How well do first-principles methods describe YBi2O4I (P4/mmm)?

### Volume
| source | value | notes |
|---|---|---|
| r²SCAN+rVV10 | 18.17 Å³/atom | calculated |
| GGA-PBE | 18.93 Å³/atom | calculated |
| PET-OMat-S (machine-learned potential) | 18.92 Å³/atom | calculated |
| HSE06+D3 | 17.5 Å³/atom | calculated |
| r²SCAN | 18.5 Å³/atom | calculated |
| GGA-PBEsol | 18.01 Å³/atom | calculated |
| HSE | 18.36 Å³/atom | calculated |
| r²SCAN+D4 | 18.28 Å³/atom | calculated |
| expt. | 18.14 Å³/atom | diffraction |

### Lattice constant a
| source | value | notes |
|---|---|---|
| GGA-PBEsol | 3.897 Å | calculated |
| expt. | 3.898 Å | diffraction |

### Lattice constant c
| source | value | notes |
|---|---|---|
| GGA-PBEsol | 9.488 Å | calculated |
| expt. | 9.552 Å | diffraction |